DFT (PBEsol) gives tetragonal ZnSr2Te2F2 (No. 115) (+3.6% equibiaxial strain in (100)) (remark: doubtful) a static permittivity of 14.6. DFT (PBEsol) gives Li4CaBi2 (R-3m) (on the lattice of Li4CaSb2) (remark: doubtful) a static permittivity of 22.4. DFT (PBEsol) gives monoclinic AlZn2AgSe3S (No. 8) (remark: doubtful) a static permittivity of 9.9. DFT (PBEsol) gives rhombohedral BiLaRa2O6 (No. 148) a static permittivity of 28.0. DFT (PBEsol) gives rhombohedral ZnSc2O4 (No. 160) a static permittivity of 21.2. DFT (PBEsol) gives Mg2SiO4 (Imma) a static permittivity of 9.9. In experiments on Mg2SiO4 (forsterite, Pnma), the static permittivity is 6 (at 1 MHz, substrate ceramic). DFT (PBEsol) predicts that rhombohedral AuYSe2 (No. 166) has a static permittivity of 11.3. r2SCAN+D3(BJ) gives monoclinic Mg2V2O7 (magnesium pyrovanadate) (No. 12) a static permittivity of 39.1. Experiment gives Mg2V2O7 (P-1) a static permittivity of 10.5 (polycrystal, microwave dielectric measurement). DFT (PBEsol) predicts that MgZn2In2O6 (R3m) (+2% biaxial strain in the (11-20) plane) (remark: doubtful) has a static permittivity of 14.0. DFT (PBEsol) predicts that orthorhombic SrHfO3 (strontium hafnate) (No. 63) (+1% equibiaxial strain in (001)) has a static permittivity of 44.2. In the lab, unstrained SrHfO3 (orthorhombic perovskite, Pnma) shows a static permittivity of 26.2 (300 K, parallel-plate capacitance). DFT (r2SCAN) predicts that gamma-YDS has a static permittivity of 9.2. DFT-LDA predicts that cubic TaTlF6 (No. 225) has a static permittivity of 5.6.